Calculated properties

barium calcium tungstate (I4/m) was studied in HSE06@PBE, where its theoretical largest gap near E$_F$ equals 4.765 eV and its theoretical energy separation between the highest filled and lowest empty states equals 4.765 eV. In the lab, it shows an optical gap of 3.6 eV (at room temperature, from the onset of optical absorption).
Within HSE06, a neutral Ti antisite on the Hf site in ordered Hf$_{0.5}$Zr$_{0.25}$Ti$_{0.25}$O$_2$ (P-42m) (24-atom supercell) is found to have a theoretical largest gap near E$_F$ of 4.310 eV and a theoretical energy separation between the highest filled and lowest empty states of 4.310 eV.
A neutral In antisite on the Ga site in ordered In$_{0.5}$Ga$_{0.5}$AlO$_3$ (R3) (40-atom supercell) was studied in HSE06@PBE, where its theoretical largest gap near E$_F$ equals 4.675 eV and its theoretical energy separation between the highest filled and lowest empty states equals 4.675 eV.
A neutral Cd antisite on the Zn site in MgCdZnO$_3$ (P3m1) (24-atom supercell) was studied in HSE06@PBE, where its theoretical largest gap near E$_F$ equals 2.422 eV and its theoretical energy separation between the highest filled and lowest empty states equals 2.422 eV.